At the LDA level, monoclinic Sr4CrFeO6 (#12) (+1.6% uniaxial strain along [001]) shows a largest atomic spin magnetic moment of 3.312 Bohr magnetons.
At the HSE06 level, manganese aluminium boride MAB phase (-1.2% biaxial strain in the (100) plane) shows a DOS within ~0.2 eV of E_F of 0.098 states/eV per atom, a near-E_F spin polarization of 99.26 %, a largest atomic spin magnetic moment of 0.616 Bohr magnetons, an energy difference ΔE with respect to the unstrained lattice of 4.584 meV atom⁻¹ and an average in-plane stress (σ_xx + σ_yy)/2 (tensile > 0) of -7.126 GPa. Measurements on unstrained Mn2AlB2 (Cmmm) find an ordered moment of 0.71 μB (for Mn, 1.6 K, neutron powder diffraction).
At the rMS-RPBEl level, cubic FeCo7 (#225) shows a net spin moment of 1.87 Bohr magnetons per atom.
At the LAK level, orthorhombic PdSn (+1.6% uniaxial strain along [010]) shows a DOS within ~0.2 eV of E_F of 0.229 states/eV per atom.
According to LDA, orthorhombic MoRuCo (#38) (+1% biaxial strain in the (001) plane) has a DOS within ~0.2 eV of E_F of 1.055 states/eV per atom.
At the r²SCAN-L level, Ti2ZrRuN4 (P-6m2) (on the lattice of Ti2MoRuN4) shows a DOS within ~0.2 eV of E_F of 0.620 states/eV per atom.
According to mBEEF, BaMg2AgSi (I4mm) (remark: doubtful: the average over energy may be far from the value at the Fermi level itself, and can even change the other way) has a DOS within ~0.2 eV of E_F of 0.419 states/eV per atom.
At the r²SCAN+D3(BJ) level, monoclinic antimony(III) sulfide (#11) shows a threshold energy for strong absorption (10 per micrometer) of 1.601 eV, a reflectivity at 589 nm of 47.02 %, a real part of the complex refractive index at 589 nm of 4.556, an imaginary part of the refractive index at 589 nm of 1.879, a real part of the complex refractive index at 193 nm of 1.287 and an imaginary part of the refractive index at 193 nm of 1.962. When Sb2S3 (amorphous) is measured, the refractive index is 3.148 (at 633 nm, ellipsometry).
At the PBEsol level, hexagonal Nb6FeBi2 (#189) (-3% biaxial strain in the (11-20) plane) shows a DOS within ~0.2 eV of E_F of 0.779 states/eV per atom, an energy difference ΔE with respect to the unstrained lattice of 20.94 meV atom⁻¹ and an average in-plane stress (σ_xx + σ_yy)/2 (tensile > 0) of -6.196 GPa.
According to PBEsol, orthorhombic MgTiCdGa (#47) (-1% biaxial strain in the (010) plane) has a reflectivity at 589 nm of 48.26 %, a real part of the complex refractive index at 589 nm of 3.201, an imaginary part of the refractive index at 589 nm of 2.664, a real part of the complex refractive index at 193 nm of 0.611 and an imaginary part of the refractive index at 193 nm of 2.461.
According to PET-OMAD-S (machine-learned potential), V3Ta4 (R-3) has an elastic constant C44 of 28.75 GPa, a Poisson's ratio ν_H in the Hill approximation of 0.431, a longitudinal acoustic velocity (polycrystalline average) of 3.918 km/s, a v_t (polycrystal) of 1.368 km/s and a θ_D from elastic constants of 184.9 K.
At the PBEsol level, MoPt3 (Pm-3m) shows an elastic constant C12 of 223.2 GPa, an elastic constant C44 of 136.6 GPa, a largest atomic spin magnetic moment of 1.219 Bohr magnetons, a Poisson's ratio ν_H in the Hill approximation of 0.323, a longitudinal acoustic velocity (polycrystalline average) of 4.769 km/s and a v_t (polycrystal) of 2.437 km/s.
According to PBEsol, rhombohedral ordered SnS0.25Te0.75 (#160) has a formation enthalpy of -0.30 eV/atom.
According to r2SCAN, monoclinic Hf2TiWNi2Si6 (#8) (remark: doubtful: the average over energy may be far from the value at the Fermi level itself, and can even change the other way) has a DOS within ~0.4 eV of E_F of 0.523 states/eV per atom.
At the LDA level, Fe2Ni9As (P4/mmm) (at 5 GPa) shows a DOS within ~0.4 eV of E_F of 0.906 states/eV per atom, a near-E_F spin polarization of -43.66 % and a largest atomic spin magnetic moment of 2.800 Bohr magnetons.
According to r²SCAN+rVV10, ZrW3SSe7 (Cm) has a mean distance d_avg of the 6 nearest atoms from the W site of 2.563 Å.